Simulation summary

Q: What does PBEsol give for 2H-NbLiS2 [P6_3/mmc] (-1.2% uniaxial strain along [11-20]) (remark: without LO-TO splitting)?
A: The maximum zone-center phonon frequency (no LO-TO splitting) is 471 1/cm.

Task: estimate the MACE-MPA-0 (machine-learned potential) result for NbTaP2 [Imm2] (+1% uniaxial strain along [100]) (remark: without LO-TO splitting).
Answer: maximum zone-center phonon frequency (no LO-TO splitting) 307 1/cm

Q: What does r²SCAN give for LiRh2As [Fm-3m] (at 6 GPa) (remark: without LO-TO splitting)?
A: The maximum zone-center phonon frequency (no LO-TO splitting) is 452 1/cm.

Q: What does r²SCAN give for D022 titanium trialuminide (remark: without LO-TO splitting)?
A: The maximum zone-center phonon frequency (no LO-TO splitting) is 362 1/cm.

Task: estimate the PBEsol result for β-cuprous chloride (+1.5% biaxial strain in the (0001) plane) (remark: without LO-TO splitting).
Answer: maximum zone-center phonon frequency (no LO-TO splitting) 265 1/cm
Measurements on unstrained CuCl (F-43m) find a highest zone-centre phonon of 173 cm⁻¹ (single crystal, 80 K, Raman).

Task: estimate the MACE-MPA-0 (machine-learned potential) result for PdCo [P-6m2] (+0.75% uniaxial strain along [0001]) (remark: without LO-TO splitting).
Answer: maximum zone-center phonon frequency (no LO-TO splitting) 219 1/cm

Task: estimate the PBEsol result for MgCaTe2 [P3m1] (remark: without LO-TO splitting).
Answer: maximum zone-center phonon frequency (no LO-TO splitting) 244 1/cm

Task: estimate the revPBE result for CsCd4As3 [P4/mmm] (remark: without LO-TO splitting).
Answer: maximum zone-center phonon frequency (no LO-TO splitting) 178 1/cm

Task: estimate the PBE result for ZrHfSn2O6 [P4/mmm] (remark: without LO-TO splitting).
Answer: maximum zone-center phonon frequency (no LO-TO splitting) 744 1/cm

Q: What does PBEsol give for a nanosheet of tantalum(IV) sulfide (+2% biaxial strain in its plane) (remark: without LO-TO splitting)?
A: The maximum zone-center phonon frequency (no LO-TO splitting) is 388 1/cm.

Task: estimate the PW91 result for a nanosheet of platinum ditelluride (remark: without LO-TO splitting).
Answer: maximum zone-center phonon frequency (no LO-TO splitting) 180 1/cm

Q: What does RPBE give for rutile-type cobalt fluoride (remark: not the ground state; without LO-TO splitting)?
A: The maximum zone-center phonon frequency (no LO-TO splitting) is 436 1/cm.

Task: estimate the Stillinger-Weber (force field) result for ZnHgSeTe [R3m] (-3% biaxial strain in the (10-10) plane, other dimensions held) (remark: without LO-TO splitting).
Answer: maximum zone-center phonon frequency (no LO-TO splitting) 324 1/cm

Task: estimate the LDA result for InGaAsSb [P3m1] (remark: without LO-TO splitting).
Answer: maximum zone-center phonon frequency (no LO-TO splitting) 247 1/cm

Q: What does SevenNet-l3i5 (machine-learned potential) give for GeSi11 [P3m1] (remark: without LO-TO splitting)?
A: The maximum zone-center phonon frequency (no LO-TO splitting) is 423 1/cm.

Q: What does PBEsol give for Ga2PSb [R3m] (on the lattice of In2PSb) (remark: without LO-TO splitting)?
A: The maximum zone-center phonon frequency (no LO-TO splitting) is 265 1/cm.